DFT results

We ran r2SCAN on ordered In0.2Al0.8P0.8Sb0.2 (R3m, rhombohedral) and found that its computed bandgap energy is 0.64 eV.
When BeZnGe2N4 (I-4) is calculated with PET-MAD-S 1.6+D3(BJ) (machine-learned potential), the Hill shear modulus is 128.8 GPa, the polycrystalline Young's modulus (Hill) is 316.4 GPa, the c11 is 291.4 GPa, the c12 is 135.1 GPa, the c13 is 145.8 GPa and the c33 is 313.6 GPa.
When kesterite Cu2ZnSnSe4 (I-4) is calculated with LDA (remark: without LO-TO splitting), the highest-frequency Γ mode without LO–TO splitting is 228 cm^-1. When it is measured, the highest zone-centre phonon is 236 cm⁻¹ (powder, Raman).
When As2 Mg1 (Pna2_1, orthorhombic) is calculated with PBEsol, the formation energy is -0.24 eV per atom.
When Ca1 Cs1 I3 (Cmcm, orthorhombic) (on the lattice of CsPbI3) is calculated with PBEsol, the lowest zone-centre optic mode frequency (negative when imaginary) is 28.63 cm^-1, the ⟨ε∞⟩ is 3.606 and the n_avg (long-wavelength limit, mean over directions) is 1.899.
We ran PBEsol on Gd5 O12 Sc1 Te1 (P1, triclinic) and found that its magnetic moment per atom is 1.84 μ_B/atom.
We ran PET-MAD-S 1.6 (machine-learned potential) on Si (Ia-3, cubic) (+0.5% biaxial strain in the (111) plane) and found that its mean atomic volume is 18.5 Å^3/atom. Experiment gives unstrained Si (Ia-3) a volume of 18.26 Å³/atom (diffraction).
When Hf1 O6 Si2 (Cm, monoclinic) is calculated with MACE-MPA-0 (machine-learned potential), the formation energy is -2.89 eV per atom.